First-principles data

Crystal, Space group, System, Theory, Remark, Result, experiment
diaspore (aluminum oxyhydroxide), Pnma, -, r2SCAN+rVV10, -, conduction-band density of states effective mass 0.41 m0; hole DOS mass 3.72 m0; minimum energy separation to the next conduction band for states near the CBM 2.04 eV; minimum directional electron effective mass 0.41 m0; heaviest principal electron mass 0.42 m0; energy separation between the CBM and the opposite-spin conduction band edge 0.00 eV, -
Sr2CaZr3O9, P4/mmm, (001) face, band alignment in G0W0 (on r2SCAN's bands), a learned potential puts a cut that couldn't be used 0.48 J/m² lower; the crystal distorts in a learned potential, IP (G0W0) 6.08 eV; electron affinity χ of the lowest-energy surface from G_0W_0 0.50 eV, -
Ra3Ru2O7, I4/mmm, -, DFT-r2SCAN, -, mass density 9.03 g/cc; ΔE vs. competing phases 42 meV per atom; cohesive energy Ec 5.14 eV per atom; density of states at the Fermi energy 0.18 per eV per atom, -
chalcopyrite cadmium silicon phosphide, -, start: r²SCAN, G0W0@r2SCAN, -, smallest vertical quasi-particle gap at the G₀W₀ level with an r²SCAN reference 2.12 eV; energy of the minimum direct gap above Eg in r²SCAN-based G₀W₀ 0.00 eV, smallest direct gap 2.65 eV (298 K)
MgRh2In, Fm-3m, no spin, DFT-r2SCAN, -, mass density 9.20 g/cc; cohesive energy Ec 4.35 eV per atom; density of states at the Fermi energy 0.321 per eV per atom, -
Ag8Mg16InAl7Te32, I-42m, -, HSEsol, -, computed electronic band gap Eg with SOC included 2.26 eV; mass density 4.62 g/cc; ΔE vs. competing phases 6 meV per atom, -
TlTaS3, Pnma, -, r2SCAN+rVV10, -, mass density 6.96 g/cc; ΔE vs. competing phases -36 meV per atom; cohesive energy Ec 4.94 eV per atom, -
MnCo4Ga3, Fmm2, -, DFT-r2SCAN, -, mass density 8.83 g/cc; ΔE vs. competing phases 24 meV per atom; cohesive energy Ec 4.02 eV per atom; density of states at the Fermi energy 0.35 per eV per atom, -
Hf3Fe2Si3, Cmcm, -, "r2SCAN, with faces that a learned potential relaxed and DFT didn't", -, formation energy of a 5 nm nanoparticle from MLIP-relaxed slabs (no DFT relaxation) -0.410 eV per atom, -
KLiZnS2, I-4m2, -, DFT-r2SCAN, -, hole polaron level depth (ε_pol − E_VBM) 0.64 eV; EST (hole) 0.085 eV, -
Ti3Pd5, P4/mmm, (110) face, DFT-r2SCAN, -, specific surface energy 1.66 J m⁻², -
Ba2Bi2O5, P21/c, "V_O^× center, O-rich", DFT-r2SCAN, -, formation enthalpy 3.45 eV, -
rock-salt yttrium monotelluride, -, -, DFT-r2SCAN, -, enthalpy of formation -1.52 eV per atom, -
Hf2Co3Ni4, C2/m, (001) surface, DFT-r2SCAN, "on (001), next to Hf and Ni", H2O dissociated-state energy with the fragments next to each other (r2SCAN meta-GGA) -2.28 eV, -
InSnTe2, R-3m, (10-17) face, r2SCAN+rVV10, -, specific surface energy 0.38 J m⁻², -
12R-Cs2NaCrF6, -, -, r2SCAN+U, -, volume 17.0 Å³/atom, volume 17.06 Å³/atom (diffraction)
BiOS, I4/mmm, (102) face, r2SCAN+rVV10, -, specific surface energy 0.66 J m⁻², -
Cr, Im-3m, no spin, DFT-r2SCAN, -, volume 11.3 Å³/atom, Cr (Im-3m): volume 11.99 Å³/atom (diffraction)
ordered Mg0.5Zn0.5Se, P-4m2, -, r2SCAN+rVV10, -, bulk modulus K 58 GPa, -
CuHg2AlS4, I-4, -, DFT-r2SCAN, -, mass density 5.90 g/cc; ΔE vs. competing phases 16 meV per atom; cohesive energy Ec 3.12 eV per atom, -
LaAl2Si2, P-3m1, -, DFT-r2SCAN, -, volume 21.8 Å³/atom, -
AlB2-type zirconium diboride, P6/mmm, O_i center, DFT-r2SCAN, -, volume occupied by a single inserted O atom 11.8 Å³; change in the cell's net magnetic moment due to a single oxygen interstitial 0.00 μ_B, -
Ti2PdN, P63/mmc, (20-23) face, DFT-r2SCAN, -, specific surface energy 1.98 J m⁻², -
V9Fe3Ga4, Pm, -, DFT-r2SCAN, the magnetic order is undecided, largest atom-resolved magnetic moment 2.14 μ_B; magnetisation μ0M 0.07 T; magnitude of the spin polarisation of the Fermi-level density of states 31 %, -